compound	symmetry	system	lab value	theory	cell volume per atom [Å^3/atom]
MnFe2Si	Fm-3m	+2.4% uniaxial strain along [111]	unstrained MnFe2Si (Fm-3m): volume = 10.92 Å³/atom (diffraction)	MACE-MPA-0 (machine-learned potential)	11
monoclinic MgCd₄Zn₃O₈	Pm	-	-	DFT (PBEsol)	14